Computed values

hexagonal Ca3BSbO3 [P6_3/mmc, hexagonal] by r2SCAN (remark: without LO-TO splitting) => maximum zone-center phonon frequency (no LO-TO splitting) 1274 cm⁻¹
tetragonal CaYSb [P4/nmm, tetragonal] by PBEsol => average volume per atom 29.0 Å³ per atom
trigonal CaMg2As2O8 [P-3, trigonal] by PBEsol => bulk modulus B 80 GPa
cubic Pt [Fm-3m, cubic] by HSE06 => average volume per atom 15.1 Å³ per atom [observed: volume = 15.09 Å³/atom (diffraction)]
CaPdH6 [R-3m] by r2SCAN => formation energy per atom -0.25 eV per atom
La2Co2AlSi [P4mm] by MACE-MPA-0 (machine-learned potential) => isotropic shear modulus μ (Hill approximation) 24.32 GPa, E_Hill 60.60 GPa, elastic stiffness constant C11 106.2 GPa, elastic stiffness constant C12 33.19 GPa, elastic stiffness constant C13 20.68 GPa, elastic stiffness constant C33 40.49 GPa
trigonal BaCa2MgSi2O8 [P-3, trigonal] by PBEsol => formation energy per atom -3.08 eV per atom
cubic CsKBr2 [Fm-3m, cubic] by LDA => bulk modulus B 22 GPa
RuPdNi2 [P4/mmm], on the lattice of MnPdNi2 by PET-OMat-S (machine-learned potential) => wavenumber of the lowest-lying optical phonon at the Brillouin zone centre (negative if imaginary) 132.0 cm⁻¹
monoclinic Ga3AlN3Sb [Cm, monoclinic], fixed In3AlN3Sb cell by PBEsol => density of electronic states g(E) within roughly 0.2 eV on either side of the Fermi level 0.101 states/eV per atom
cubic Nb6InBi [Pm-3, cubic] by PBEsol+DMFT => long-time d-shell moment in the paramagnet (maximum over sites) 0.169 μ_B, instantaneous d-shell moment (maximum over sites) 1.750 μ_B, mass enhancement m*/m 1.135
CrB-type YGe, +1.6% biaxial strain parallel to (001), zero out-of-plane strain by r2SCAN => density of electronic states g(E) within roughly 0.2 eV on either side of the Fermi level 0.455 states/eV per atom, average electron speed at the Fermi level 4.988 10⁵ m/s, ΔE vs. the undeformed cell 7.390 meV per atom, average in-plane stress (tensile positive) 3.116 GPa
SnSi2 [I41/amd], -1.5% biaxial strain in the (001) plane by r2SCAN => ΔE vs. the undeformed cell 4.672 meV per atom, average in-plane stress (tensile positive) -2.076 GPa
Zr2MoCu [P4/mmm] by HSE06 => formation energy per atom -0.08 eV per atom
monoclinic Sr2LaNbO6 [C2/m, monoclinic] by MACE-MPA-0+D3(BJ) (machine-learned potential) (remark: without LO-TO splitting) => maximum zone-center phonon frequency (no LO-TO splitting) 730 cm⁻¹
ZnAs2 [P-3m1], on the lattice of HgAs2 by HSE06 => computed band gap 0.00 eV [observed: unstrained ZnAs2 (monoclinic, P21/c): band gap = 1.05 eV (exciton optical spectroscopy)]